Calculated properties

crystal	space group	system	observed	method	remark	result
MoReS2Se2	-	2D slab, in-plane ε_xx = ε_yy = +1%	-	PBE	-	N(E) within ~0.2 eV of E_F 0.556 states/eV per atom; E_strained − E_unstrained 1.604 meV atom⁻¹; avg. in-plane σ_2D (tension > 0) 0.914 N/m
orthorhombic NbTa2Si6	C222	+1.6% biaxial strain in (100), no Poisson relaxation	-	PBE	-	⟨d_NN⟩ 2.622 Å; d_min(Si–first shell) 2.606 Å; distance from silicon to the furthest atom in its first coordination sphere 2.901 Å
orthorhombic WHf2TaO8	Cmm2	-	-	RPBE	-	N(E) within ~0.4 eV of E_F 0.526 states/eV per atom
orthorhombic Sn8AuNi	C222	under uniaxial strain of +1.5% in the [001] direction	-	PBE	-	a 6.501 Å; unit-cell parameter b 11.61 Å; lattice parameter c 6.656 Å; D_calc 7.971 g/cm3; ⟨d_NN⟩ 2.764 Å; d_min(Au–first shell) 2.923 Å
orthorhombic zinc germanium dinitride	-	(001) biaxial strain, ε = +2.4%	unstrained ZnGeN2 (Pna21): volume = 11.40 Å³/atom (diffraction)	CHGNet 0.3.0+D3(BJ) (machine-learned potential)	-	volume 11.7 Å^3/atom
tetragonal InPt5P	P4/mmm	-	-	MACE-MPA-0 (machine-learned potential)	-	volume 16.1 Å^3/atom
KFe2S6	Fd-3m	-	-	PBE	not the ground state	formation energy from the elements -0.19 eV/atom
rock-salt LuBi	Fm-3m	+0.8% uniaxial strain along [111]	-	WC	-	softest optical mode frequency at q = 0 (negative if unstable) 120.0 1/cm
tetragonal SnZrSr2O6	P4/mmm	-	-	AM05	-	formation energy from the elements -2.81 eV/atom
vacancy-ordered double perovskite rubidium hexabromostannate(IV)	-	(110) biaxial strain, ε = +1%	-	PBE	-	E_strained − E_unstrained 0.308 meV atom⁻¹; average in-plane stress (tensile positive) 0.170 GPa
hexagonal BiCu2Sb	P-6m2	(0001) biaxial strain, ε = -1%	-	PBE	doubtful	average in-plane stress (tensile positive) -1.192 GPa
monoclinic Al6Cu2Ag	P2/m	-	-	PET-OMAD-S (machine-learned potential)	-	softest optical mode frequency at q = 0 (negative if unstable) 36.38 1/cm
HfZr2TiO8	P-4m2	at 16 GPa	-	HSE06	-	theoretical E_g (direct) 3.960 eV
orthorhombic AlInPSb	Pmm2	under uniaxial strain of -2% in the [001] direction	-	HSE06@PBE	-	theoretical electronic band gap 0.93 eV
ordered In0.5Ga0.5S	-	2D slab, in-plane ε_xx = ε_yy = -2%	-	PET-MAD-S 1.6 (machine-learned potential)	-	softest optical mode frequency at q = 0 (negative if unstable) 54.11 1/cm
PdAu6CuIn2	P3m1	-	-	MACE-MPA-0 (machine-learned potential)	-	volume 20.4 Å^3/atom